Simulation summary

When Ni2Ga2Ge [C2/m, no. 12] is calculated with HSE06, the average DOS within approximately ±0.4 eV of the Fermi level is 0.215 states/eV per atom.
We ran PBE0 on GaAl3Sb3As [Pm] and found that its theoretical bandgap energy is 1.52 eV.
When GaAlBAs3 [P3m1] (at 2.5 GPa) is calculated with r2SCAN, the ΔV/V_0 is -2.751 %.
We ran LDA on Rh3P3I5Cl [P31m, no. 157] and found that its ΔE_f is -0.68 eV atom⁻¹.
We ran r2SCAN on Ti6ZnSn [Pm-3] and found that its total EPC strength λ is 0.585 and its electron mean free path λ (300 K) is 2.082 nm.
We ran Hartree-Fock on SnTaNbO6 [Cm, no. 8] (+1% biaxial strain in the (001) plane, other dimensions held) (remark: doubtful: it relaxed to a cell whose proportions differ from the given one's by over 8%) and found that its strain energy E_s is 2.206 meV/atom and its mean in-plane stress (negative in compression) is 2.046 GPa.
When CdSb2PbO6 [R3, no. 146] is calculated with r2SCAN, the a-axis length is 6.056 Å, the lattice parameter c is 15.69 Å, the theoretical density is 6.590 g/cm3 and the avg. NN distance r_NN is 2.035 Å.
We ran BEEF-vdW on Mo2STe3 [P-3m1, no. 164] and found that its softest optical mode frequency at q = 0 (negative if unstable) is 10.04 1/cm.
We ran rev-vdW-DF2 on tungstenite (WS2) [P6_3/mmc, no. 194] (-1% uniaxial strain along [1-100]) and found that its strain energy E_s is 1.459 meV/atom and its applied uniaxial stress (σ > 0 for tension) is -2.358 GPa.
When Rb3InI4 [Cmmm, no. 65] is calculated with HSE06, the theoretical E_g^dir is 3.760 eV.
We ran r2SCAN on W3C2 [R-3c, no. 167] and found that its average DOS within approximately ±0.2 eV of the Fermi level is 0.580 states/eV per atom.
We ran r2SCAN on Ni2AlSi2 [P-3m1] and found that its volume is 12.5 Å3/atom.
When ZnO is calculated with PBEsol (remark: without LO-TO splitting), the highest phonon wavenumber at q = 0 (without LO–TO splitting) is 530 1/cm. Experiment gives it a highest zone-centre phonon of 552 cm⁻¹ (the silent B1 mode, at 10 K, by inelastic neutron scattering, on a single crystal).
We ran HSE06 on BaSr3Cl4Br4 [I4mm, no. 107] and found that its theoretical bandgap energy is 5.41 eV.
When CsKRbIrH6 [F-43m, no. 216] is calculated with HSE06, the theoretical bandgap energy is 4.37 eV.
When Ti2AlN [P6_3/mmc, no. 194] (+1% biaxial strain in the (0001) plane, other dimensions held) is calculated with r2SCAN, the theoretical bandgap energy is 0.00 eV. Measurements on unstrained Ti2AlN (MAX phase, P63/mmc) find a band gap of 0 eV (a metal, no gap).
We ran TASK on Mo4Se5STe2 [P1, no. 1] and found that its electron band mass is 0.75 mₑ.
When beta-Ti3Au [Pm-3n] is calculated with HISS+SOC (remark: without LO-TO splitting), the highest phonon wavenumber at q = 0 (without LO–TO splitting) is 328 1/cm.
When Sr2Zn3Ge [R-3m] is calculated with SevenNet-l3i5 (machine-learned potential) (remark: doubtful: it relaxed to a cell whose proportions differ from the given one's by over 8%), the ΔE_f is -0.31 eV atom⁻¹.
We ran M06-SX on α-CdSO4 and found that its theoretical bandgap energy is 5.84 eV.
When Na2ZnGeS3Te [Cm] is calculated with PBEsol, the ΔE_f is -0.67 eV atom⁻¹.
When NiPd2Zn [Fm-3m, no. 225] is calculated with HISS, the theoretical bandgap energy is 0.00 eV.
We ran HSE06 on Cs2GeP2 [Ibam, no. 72] (-1.2% biaxial strain in the (100) plane) and found that its volume is 34.3 Å3/atom.
We ran LDA on Ge4Te4SSe3 [Cm, no. 8] (remark: doubtful: it includes the strain energy of another functional's geometry) and found that its ΔE_f is -0.04 eV atom⁻¹.
We ran r2SCAN on Pd2B [Pnnm, no. 58] (+2% uniaxial strain along [001]) and found that its average DOS within approximately ±0.2 eV of the Fermi level is 0.265 states/eV per atom, its strain energy E_s is 2.585 meV/atom and its applied uniaxial stress (σ > 0 for tension) is 3.265 GPa.
When Hf4Te3Se [I4mm] is calculated with r2SCAN (remark: doubtful: it includes the strain energy of another functional's geometry), the ΔE_f is -0.87 eV atom⁻¹.
When Li2AgF3 [Immm] is calculated with DD-r²SCANH, the theoretical E_g^dir is 7.030 eV.
When CaGeIn4Se8 [R3m, no. 160] is calculated with r2SCAN, the volume is 27.8 Å3/atom.
When Ti3Ag2NiGaAl2 [Amm2, no. 38] is calculated with HSE06, the average DOS within approximately ±0.2 eV of the Fermi level is 0.399 states/eV per atom.
When BSe [R-3m] (+2% biaxial strain in the (0001) plane) is calculated with rev-vdW-DF2 (remark: doubtful: two programs disagree under rev-vdW-DF2), the volume is 16.9 Å3/atom.
When Mo3TeS2Se3 [Cm, no. 8] is calculated with r²SCAN+SOC (remark: doubtful: it includes the strain energy of another functional's geometry), the ΔE_f is -0.74 eV atom⁻¹.
When Ru10SiGe [C2/m, no. 12] is calculated with LAK, the average DOS within approximately ±0.4 eV of the Fermi level is 0.996 states/eV per atom.